Task: estimate the DFT (PBE) result for Mg2GeHfO6 (R3).
Answer: calculated max. energy gap near E_F 4.060 eV and calculated highest occupied to lowest unoccupied eigenvalue gap 4.060 eV

Task: estimate the DFT (LDA) result for BiSbSe2Te (Cm).
Answer: calculated max. energy gap near E_F 0.399 eV and calculated highest occupied to lowest unoccupied eigenvalue gap 0.399 eV
In experiments on BiSbSe2Te (alloy, R-3m), the band gap is 0.16 eV (300 K, onset of infrared transmittance).

Task: estimate the HSE06@PBE result for neutral silicon on the tin site in Mg2SnSiAs4 (C2) ((110)-oriented, in-plane biaxial strain of -3%, supercell size 32 atoms).
Answer: calculated max. energy gap near E_F 1.759 eV and calculated highest occupied to lowest unoccupied eigenvalue gap 1.759 eV

Q: What does DFT (PBE) give for ordered Sc0.875In0.125N (C2/m)?
A: The calculated max. energy gap near E_F is 0.486 eV and the calculated highest occupied to lowest unoccupied eigenvalue gap is 0.486 eV.